Computed values

When Bi1 Lu2 O6 Sc1 (space group R3, no. 146) is calculated with r²SCAN+rVV10, the cell volume per atom is 13.6 Å³/atom.
We ran r²SCAN+rVV10+SOC on Al3 Cu3 Nb1 Ti1 (space group P4mm, no. 99) and found that its cell volume per atom is 14.4 Å³/atom.
We ran DFT (PBEsol) on Al4 Cd1 P4 Se1 (space group R3m, no. 160) and found that its cell volume per atom is 21.7 Å³/atom.
We ran DFT (r2SCAN) on Ca2PdNiZn (space group Imm2) (+1.5% biaxial strain in the (001) plane) and found that its cell volume per atom is 20.4 Å³/atom.
When C1 Cu1 Li1 Y2 (space group P4/mmm, no. 123) is calculated with DFT (r2SCAN), the cell volume per atom is 19.1 Å³/atom.
We ran DFT (PBEsol) on In3 Pd1 (space group Cmcm, no. 63) and found that its cell volume per atom is 23.0 Å³/atom.
We ran DFT-LDA on WPt2In (space group P4/mmm) and found that its cell volume per atom is 15.9 Å³/atom.
When B2 Ba5 O6 P2 Sr1 (space group P-6m2, no. 187) is calculated with DFT (PBEsol), the cell volume per atom is 20.9 Å³/atom.
We ran PET-OMat-S (machine-learned potential) on C2 Mg1 Mn1 O6 (space group R-3, no. 148) and found that its cell volume per atom is 10.2 Å³/atom.
When Ba2F2ClBr (space group P4mm) is calculated with PET-MAD-S 1.6 (machine-learned potential), the cell volume per atom is 24.5 Å³/atom.
When C3 Ge1 Zr2 (space group P3m1, no. 156) is calculated with DFT (PBEsol), the cell volume per atom is 14.8 Å³/atom.
When Cd2GeO4 (space group I-42m) is calculated with DFT (PBEsol), the cell volume per atom is 16.1 Å³/atom. When Cd2GeO4 (Pnma) is measured, the volume is 13.54 Å³/atom (diffraction).
We ran DFT-LDA on B4 Ni1 (space group R-3m, no. 166) (+2% isotropic strain within the (0001) plane) and found that its cell volume per atom is 7.3 Å³/atom.
We ran PET-OMat-S+D3(BJ) (machine-learned potential) on Mg3BeSe2Te2 (space group R3m) and found that its cell volume per atom is 26.5 Å³/atom.
When Br2 Cs2 I2 Pt1 (space group Pmm2, no. 25) is calculated with hybrid DFT (HSE06), the cell volume per atom is 48.1 Å³/atom.
We ran DFT (r2SCAN) on Cu3 S3 Se1 V1 (space group R3m, no. 160) and found that its cell volume per atom is 20.0 Å³/atom.